Computed values

As measured, Ag3SbS3 (R3c) has a band gap of 1.84 eV (pyrargyrite, powder, diffuse reflectance spectroscopy). At the HSE06 level, pyrargyrite silver thioantimonite in No. 161 shows a calculated band gap of 1.5 eV. At the r2SCAN level, KCr₃As₃ in No. 11 shows a formation energy of -0.3 eV/atom. According to r2SCAN, YbYSc₂O₆ in No. 11 has a density of 6.14 g/cm³, an energy above competing phases of 32 meV/atom and a cohesive energy of 6.86 eV/atom. According to r²SCAN+U, KFe₂F₆ in No. 129 has a volume of 14 Å³/atom. At the r2SCAN level, BeFeN2 in I-42d shows a largest atomic moment of 2.27 μB, a magnetisation of 0.00 T, a size of the spin polarisation at Fermi level of 0.0 % and a lead of parallel spins over the best other order of -173.1 meV per magnetic atom. According to PBE, Hf2IrGe in Amm2 has a formation energy of -0.8 eV/atom. According to r²SCAN+U, Fe2O3(OH) in C2/m has a volume of 9 Å³/atom. According to r2SCAN, Na₅Cr₂Nb₃O₁₀ in No. 187 has a calculated band gap of 1.1 eV. According to r2SCAN, Mn3Fe2B2 in C2/c has a volume of 10 Å³/atom. At the r²SCAN+rVV10 level, AgClF in No. 59 shows a magnetic moment of 0.0 μB/atom. According to HSE06+D3, AlSeBr in Pnma has a formation energy of -1.1 eV/atom. At the r2SCAN level, Mn3Rh4As in Im-3m shows a density of 9.67 g/cm³, an energy above competing phases of 25 meV/atom, a cohesive energy of 4.76 eV/atom and a states at Fermi level of 0.28 per eV per atom. According to r²SCAN+rVV10, U₃Sb₂As₃ in No. 11 (remark: the crystal is unstable) has an energy given off in reacting with ice of 2.21 eV per molecule. At the PBEsol level, LiNi₂CuB₂ in No. 180 shows a formation energy of -0.3 eV/atom. At the r2SCAN level, Nb₃V₃O₁₃ in No. 8 shows a magnetic moment of 0.0 μB/atom. According to r2SCAN, Rb₂MnVO₄ in No. 82 has a largest atomic moment of 3.85 μB, a magnetisation of 0.34 T and a lead of parallel spins over the best other order of -24 meV per magnetic atom. According to r²SCAN+rVV10, K₂CuFeBr₆ in No. 14 has a largest atomic moment of 3.81 μB, a magnetisation of 0.00 T and a lead of parallel spins over the best other order of -77 meV per magnetic atom. According to PBE, Li₂EuSiS₄ in No. 121 has a density of 3.31 g/cm³, an energy above competing phases of -20 meV/atom and a cohesive energy of 4.11 eV/atom. According to r2SCAN, LuHfFe₄ in No. 216 has a largest atomic moment of 2.49 μB, a magnetisation of 0.93 T and a size of the spin polarisation at Fermi level of 21 %. At the r²SCAN+U level, Ba₂NiTcO₆ in No. 225 shows a density of 6.75 g/cm³, an energy above competing phases of -15 meV/atom and a states at Fermi level of 0.46 per eV per atom. At the r²SCAN+rVV10 level, NaMn₄AsSe₃ in No. 99 shows a density of 3.91 g/cm³, an energy above competing phases of 79 meV/atom and a cohesive energy of 3.68 eV/atom. According to r2SCAN, Ba₂Cu₂O₅ in No. 55 has a formation energy of -1.7 eV/atom. According to PBE, Dy4Ni2InGe4 in C2/m has a density of 8.84 g/cm³, an energy above competing phases of -18 meV/atom and a states at Fermi level of 0.32 per eV per atom. At the r2SCAN level, LiYb₂MgSn₂ in No. 187 shows a volume of 25 Å³/atom. According to r²SCAN+U, Cs₃CoFeO₅ in No. 11 has a largest atomic moment of 3.55 μB, a magnetisation of 0.00 T and a lead of parallel spins over the best other order of -282 meV per magnetic atom. At the PBE level, TmPt3 in Pm-3m shows a shear modulus of 78.1 GPa and a Young's modulus of 205 GPa. According to r²SCAN+rVV10, AuI in P42/ncm has a magnetic moment of 0.0 μB/atom. At the r2SCAN level, Al₃BC in No. 194 shows a volume of 12 Å³/atom. At the r2SCAN level, NaCl-type mercuric selenide shows a magnetic moment of 0.0 μB/atom. According to r2SCAN, KLiMnS2 in I-4m2 has a magnetic moment of 0.0 μB/atom. At the r²SCAN+rVV10 level, LiScBr₄ in No. 10 shows a volume of 26 Å³/atom. According to r²SCAN+rVV10, Mn₂Sb₃O₁₀ in No. 12 has a magnetic moment of 0.0 μB/atom.